First-principles data

Within PET-MAD-S 1.6+D3(BJ) (machine-learned potential), Cs2Ag2ZrSe4 [P1] is found to have a volume per atom of 31.3 Å3/atom.
Within DFT (PBEsol), 36H-SiC [P3m1] (uniaxially strained by +3% along [0001]) is found to have a calculated min. direct gap of 2.814 eV. In experiments on unstrained SiC (3C, F-43m), the smallest direct gap is 5.8 eV (X5v-X1c critical point transition, assigned with band calculation, reflectivity).
alpha-cristobalite SiO2 [P41212] was studied in hybrid DFT (HSE06), where its average electron effective mass equals 0.55 m_0. Measurements on SiO2 (amorphous) find an electron mass of 0.5 m_e (film, tunnelling effective mass, thermally grown thin oxide, Fowler-Nordheim tunnelling).
orthorhombic CaRuN3 [Cmcm] was studied in DFT (r2SCAN), where its density of states N(E) averaged over approximately E_F ± 0.2 eV equals 0.431 states/eV per atom.
Within MS-PBEl, orthorhombic Sc6IrCo5 [Cmmm] (uniaxially strained by +4.5% along [001]) is found to have a density of states N(E) averaged over approximately E_F ± 0.4 eV of 0.425 states/eV per atom and a spin polarization ratio near the Fermi energy of 11.04 %.
Within DFT (r2SCAN), trigonal In2Al4As5P [P3m1] is found to have a polycrystalline shear wave velocity of 3.010 km s⁻¹ and a Debye temperature (elastic) of 344.8 K.
Within hybrid DFT (HSE06), TaMo3Ir2Co2 [Fmm2] is found to have a calculated energy gap of 0.00 eV.
Within hybrid DFT (HSE06), rhombohedral FeTlO3 [R-3] is found to have a total magnetic moment per atom of 0.01 Bohr magnetons per atom.
hcp Ni [P6_3/mmc] was studied in rMS-RPBEl, where its total magnetic moment per atom equals 0.69 Bohr magnetons per atom. Measurements on Ni (Fm-3m) find a saturation moment per atom of 0.6155 μB.
Within hybrid DFT (HSE06), trigonal Pt2ZnPb2 [P-3m1] is found to have an incompressibility of 52 GPa.
Within r2SCAN+rVV10, trigonal Mn2GeBr6 [P-31m] (P-31m atomic arrangement with 33% mixed pairs) is found to have a calculated energy gap of 2.56 eV.
monoclinic Sr3MoO6 [P2_1/c] was studied in DFT (r2SCAN), where its a equals 5.822 Å, its b equals 6.078 Å, its unit-cell parameter c equals 10.17 Å, its ρ_calc equals 5.112 g cm⁻³, its mean nearest-neighbor separation equals 2.092 Å and its β angle of the conventional unit cell equals 124.8 degrees.